Q: What does DFT (r2SCAN) give for In₂BiO₅ (101̄) [C2/c, #15]?
A: The surface energy per unit area is 0.65 J/m².

Task: estimate the DFT (r2SCAN) result for ScCa₂O₃ [Immm, #71].
Answer: bulk modulus K 138 GPa

Q: What does r2SCANh give for rubidium trimolybdate [C2/c, #15]?
A: The high-frequency dielectric constant is 2.96, the wavenumber of the lowest optical phonon at the Γ point is 37 1/cm and the maximum phonon frequency ω_max at Γ (with NAC) is 1010 1/cm.

Q: What does r2SCAN+rVV10 give for In₄NiMg (001) [P4/mmm, #123] (spin polarisation off)?
A: The surface energy per unit area is 0.79 J/m².

Task: estimate the r2SCAN+U result for V₄Mn₅O₁₂ [C2/c, #15].
Answer: shear elastic modulus 56 GPa and Young's modulus E 151 GPa

Task: estimate the Boltzmann equation in r2SCAN, with Cd's mass set to 65.4 result for cadmium germanium nitride [Pna2₁, #33] (temperature: 300, mass of: Cd, mass: 65.4).
Answer: relative coherence contribution to the lattice thermal conductivity at 300 K (BTE, r2SCAN, one element's mass changed) 1.00 %, four-phonon scattering fraction for heat-carrying modes at 300 K from the Boltzmann transport equation with r2SCAN and an altered atomic mass for one element 4.0 %, mean free path above which phonons carry half of the heat at 300 K (Boltzmann transport equation, r²SCAN, altered mass for one element) 333.4 nm, BTE-calculated LTC along the a axis at 300 K using r2SCAN with one element assigned a different mass 30.21 W/mK, b-direction κ_ph at 300 K from the Peierls–Boltzmann equation at the r²SCAN level, with one element assigned a different atomic mass 33.88 W/mK and c-axis lattice thermal conductivity at 300 K from the Boltzmann transport equation in r2SCAN with the atomic mass of one element altered 35.01 W/mK

Task: estimate the r2SCAN+U result for FeAl2O4 [I41/amd].
Answer: net magnetization 0.00 Bohr magnetons per atom

Q: What does DFT (r2SCAN) give for CaRuO4 [P2/c] (remark: without scattering by spins)?
A: The κ_lat along the a axis at 300 K from the phonon Boltzmann equation in r2SCAN is 3.62 W/mK, the r2SCAN lattice thermal conductivity κ_L in the b direction at 300 K from the phonon Boltzmann equation is 2.95 W/mK, the lattice thermal conductivity κ_L in the c direction at 300 K from the phonon BTE with the r2SCAN functional is 4.62 W/mK, the directionally averaged lattice thermal conductivity κ_l at 300 K for a monoisotopic composition (Peierls–Boltzmann equation, r2SCAN) is 3.77 W/mK and the maximum directional lattice thermal conductivity at 300 K from the Boltzmann transport equation with r2SCAN is 4.70 W/mK.

Task: estimate the r2SCAN+rVV10 result for KAuO2 [Pmmm].
Answer: E_f -0.94 eV/atom

Task: estimate the DFT (r2SCAN) result for PdZrSi [Pnma, #62].
Answer: average volume per atom 16.4 Å3/atom

Q: What does DFT (r2SCAN) give for Pb₃Pa [Pm3̄m, #221]?
A: The E_f is -0.11 eV/atom.

Q: What does G0W0 from r2SCAN give for BiPd₂Po [P6̄m2, #187]?
A: The τ_e at 2 eV (G₀W₀) is 8.1 fs, the single-shot GW inelastic MFP of excited electrons at 2 eV is 6.5 nm, the single-shot GW inelastic MFP of excited electrons at 5 eV is 2.2 nm, the G0W0 quasiparticle lifetime of holes 2 eV below the Fermi level is 9.0 fs and the hole λ_inel (2 eV, G₀W₀) is 2.3 nm.

Q: What does Boltzmann equation in r2SCAN give for Ga₂Si₂O₇ [P2₁/c, #14]?
A: The off-diagonal share of the lattice thermal conductivity at 300 K from r2SCAN Boltzmann transport is 3.67 %, the lattice thermal conductivity anisotropy ratio κ_max/κ_min at 300 K (BTE, r2SCAN) is 1.32, the lowest directional κ_L at 300 K (r2SCAN) is 8.68 W/mK, the r2SCAN BTE mode-averaged phonon linewidth normalized by frequency at 300 K is 1.48 % and the mean κ_lat at T = 300 K obtained by solving the phonon Boltzmann equation with r2SCAN force constants is 10.19 W/mK.

Q: What does DFT (r2SCAN) give for calcium digermanide (101̄2) [P6₃mc, #186]?
A: The surface energy per unit area is 0.87 J/m².

Task: estimate the hybrid DFT (HSE06) result for pyroxene-type GaBiO₃.
Answer: calculated lowest direct bandgap 3.15 eV

Task: estimate the DFT (r2SCAN) result for Cs₂LiIrC₆N₆ [Fm3̄m, #225].
Answer: bulk modulus K 28 GPa

Task: estimate the DFT (r2SCAN) result for Ca4Zn2N [I41/amd].
Answer: shear elastic modulus 26 GPa and Young's modulus E 65 GPa

Task: estimate the DFT (r2SCAN) result for Bi₂Tl₃K₃ [Cmcm, #63].
Answer: E_f -0.34 eV/atom

Task: estimate the hybrid DFT (HSE06) result for V2O5 [Pmmn].
Answer: E_f -2.35 eV/atom
Experiment gives it a formation enthalpy of -1558 kJ/mol, or -2.3064 eV/atom (298 K).

Task: estimate the DFT (r2SCAN) result for In₅CuSe₈ [P4̄2m, #111].
Answer: bulk modulus K 33 GPa

Task: estimate the DFT (r2SCAN) result for FeHoC₂ [Amm2, #38].
Answer: bulk modulus K 162 GPa

Q: What does r2SCAN+U give for Co₂BaSi₂O₇ [C2/c, #15]?
A: The mass per unit volume is 4.41 g cm⁻³ and the energy above the convex hull of competing phases is -10 meV atom⁻¹.

Task: estimate the DFT (PBEsol) result for CdAg₃ [I4/mmm, #139].
Answer: electrical resistivity of a square nanowire 8 nm wide at 300 K (with SOC) 13.8 μΩ cm

Q: What does r2SCAN0 give for Sc3InSe6 [R3]?
A: The calculated lowest direct bandgap is 3.17 eV, the mass per unit volume is 4.92 g cm⁻³ and the energy above the convex hull of competing phases is 62 meV atom⁻¹.

Task: estimate the r2SCAN+rVV10 result for anti-Th3P4-type Bi₃Pr₄.
Answer: E_f -1.06 eV/atom

Task: estimate the DFT (r2SCAN) result for GaLi₃SiO₅ [Pna2₁, #33].
Answer: ε_∞ (r2SCAN) 2.76

Q: What does hybrid DFT (HSE06) give for yttrium pyrogermanate [P2₁/m, #11]?
A: The calculated lowest direct bandgap is 5.75 eV and the bandgap calculated with spin–orbit coupling (SOC) is 5.62 eV.

Task: estimate the a model fitted to full electron-phonon transport (PBEsol, on bands fitted to HSE06's) result for CdSc2S4 [Fd-3m].
Answer: highest direction-averaged electron power factor (PF), modelled by a fit to full matrix elements 3.4 μW/(cm K²)

Q: What does r2SCAN+rVV10 give for the (221) surface of HfOS [P213]?
A: The surface energy per unit area is 1.23 J/m².

Q: What does DFT (r2SCAN) give for Cu2MgSiSe2S2 [Pmn21]?
A: The ε_∞ (r2SCAN) is 6.53.

Task: estimate the hybrid DFT (HSE06) result for BiMg2FeO6 [R3] (temperature: 300) (remark: without scattering by spins).
Answer: HSE06 BTE lattice thermal conductivity κ_L in the best-conducting direction at 300 K 8.79 W/mK, isotropic average of κ_l at 300 K in the absence of isotopic disorder (HSE06 Boltzmann transport calculation) 8.15 W/mK, aa component of the lattice thermal conductivity tensor at 300 K (phonon Boltzmann equation, DFT-HSE06) 7.79 W/mK, HSE06 phonon thermal conductivity in the b direction at 300 K from Boltzmann transport theory 7.79 W/mK and phonon thermal conductivity along c at 300 K from Boltzmann transport calculations with the HSE06 hybrid functional 8.79 W/mK

Q: What does r2SCAN+U give for K2NiF4-type NiPr₂O₄?
A: The average volume per atom is 13.2 Å3/atom.
Experimentally, NiPr2O4 (Cmce) has a volume of 13.16 Å³/atom (diffraction).